Computed values

Compound  Space group  Case  experiment  Functional  Calculated band gap [eV]
rocksalt SnSe(0 0 1) surface  -  t_film = 9.0 Å  bulk SnSe (orthorhombic Pnma layered): band gap 0.94 eV (powder, 300 K, diffuse reflectance)  BLYP  0.37
MgIn(1 1 0) surface  P4/mmm, No. 123  t_film = 13.9 Å  -  PW91  0.00
KNaSbNbO6  F-43m, No. 216  -  -  LDA  2.77
monoclinic NaOH  P21/m  (010) surface, 8.4 Å film  -  HSE06@PBE  4.29
HfNiGeSi(0 1 0) surface  P2_1/m, No. 11  t_film = 5.5 Å  -  PBE  0.00
zincblende GaAs(1 1 0) surface  -  t_film = 12.1 Å  bulk GaAs (F-43m): band gap 1.43 eV (bulk)  HSE06@PBE  1.53
cubic NaTaO3  Pm-3m, No. 221  -  NaTaO3 (perovskite): band gap 4.0 eV (approximate value)  HSE06@PBE  4.16
InGaS2  P-3m1  sheet, 2 layers  -  HSE06@PBE  2.40
YAgTe2(1 0 0) surface  P-42_1m, No. 113  t_film = 17.3 Å  -  r²SCAN+rVV10  0.92
InGaO3(0001) surface  R-3, No. 148  t_film = 18.6 Å  bulk InGaO3 (β-Ga2O3 type, C2/m): band gap 3.3 eV (approximate)  HSE06@PBE  3.47
LuAlO3  R32, No. 155  -  -  HSE06  6.10
ordered Mg0.25Cd0.75O  Amm2, No. 38  -  -  PBE0@PBE  2.35
LaRhGe3(1 0 0) surface  I4mm, No. 107  t_film = 6.7 Å  bulk LaRhGe3 (I4mm): band gap 0 eV (a metal, no gap)  PBE  0.00
TaP  Fdd2, No. 43  -  TaP (I41md): band gap 0 eV (metallic, no gap)  r²SCAN  0.00
AgGaSeTe  P3m1  (11-20) surface, 5.8 Å film  -  PBEsol  0.96
PbSbAsO6  P-31c, No. 163  -  -  HSE06  3.29
AlSb  F-43m  -  band gap 1.65 eV (indirect)  HSE06@PBE  1.79
cubic BAs  F-43m, No. 216  -  band gap 1.82 eV (cubic (zinc blende), single crystal, 300 K, UV-visible absorption)  GW (G0W0 from PBE)  1.82
rhombohedral LiNbO3  R3c, No. 161  -  optical gap 3.81 eV (optical absorption)  PBE0  5.73
Cd2SSe  R3m  (11-20) surface, 4.2 Å film  -  rev-vdW-DF2  1.98
Zr4CN3  Pm-3m, No. 221  -  -  rSCAN  0.00
TiO2(0 0 1) surface  Pnma, No. 62  t_film = 9.0 Å  TiO2 (TiO2(B)): band gap 3.0 eV (n-type)  PBEsol  2.64
stishovite (SiO2)  P4_2/mnm, No. 136  (0 0 1) surface plane, t_film = 4.0 Å  bulk SiO2 (P42/mnm): optical gap 8.75 eV (single crystal, 290 K, optical absorption threshold)  HSE06@PBE  3.93
alpha-W(1 1 0) surface  -  t_film = 11.2 Å  bulk W (Im-3m): band gap 0 eV (a metal, no gap)  BLYP+SOC  0.00